Calculated properties

r²SCAN+rVV10 run on InS [Pnnm, orthorhombic], biaxially strained by -1% in the (100) plane finished: mean atomic volume = 23.7 Å3/atom; vs experiment: unstrained InS (Pnnm): volume = 23.29 Å³/atom (diffraction)
HSE06 run on Sc2AuGa3 [P3m1, trigonal] finished: mean atomic volume = 18.4 Å3/atom
PBEsol run on Au3TeSe3Br [R3m] (remark: doubtful: it relaxed to a cell whose proportions differ from the given one's by over 8%) finished: mean atomic volume = 25.8 Å3/atom
HSE06 run on Zr4Sc2C3 [C2/m, monoclinic] finished: mean atomic volume = 17.2 Å3/atom
HSE06 run on K3NaS2 [P-4m2, tetragonal] finished: mean atomic volume = 31.6 Å3/atom
r2SCAN run on TiTa2V3N6 [P3m1] finished: mean atomic volume = 9.5 Å3/atom
HSE12s+SOC run on V2SbS [R3m, rhombohedral] finished: mean atomic volume = 15.7 Å3/atom
HISS run on NbMo2C2N [Amm2] finished: mean atomic volume = 10.2 Å3/atom
LDA run on AuSn [P-6m2, hexagonal] finished: mean atomic volume = 22.9 Å3/atom; vs experiment: AuSn (P63/mmc): volume = 22.35 Å³/atom (diffraction)
BEEF-vdW run on Mo2IrSi3 [P4/mmm, tetragonal], biaxially strained by +3% in the (110) plane finished: mean atomic volume = 14.2 Å3/atom
Vashishta (force field) run on 6H-SiC [P63mc] finished: mean atomic volume = 10.3 Å3/atom; vs experiment: volume = 10.36 Å³/atom (6-layer polytype, diffraction)
MACE-MPA-0 (machine-learned potential) run on Na2GeMoN4 [I-4] finished: mean atomic volume = 14.9 Å3/atom
PBEsol run on RuGe2 [C2/m, monoclinic], at p = 10 GPa finished: mean atomic volume = 14.5 Å3/atom
r2SCAN run on Sn5Ge2Si3 [R3m, rhombohedral] finished: mean atomic volume = 27.9 Å3/atom
r²SCAN+SOC run on WMoIrCo [Pmmm, orthorhombic], biaxially strained by -1.2% in the (001) plane finished: mean atomic volume = 13.7 Å3/atom
PBEsol run on SrAu2AgAl2 [C2/m, monoclinic] finished: mean atomic volume = 20.7 Å3/atom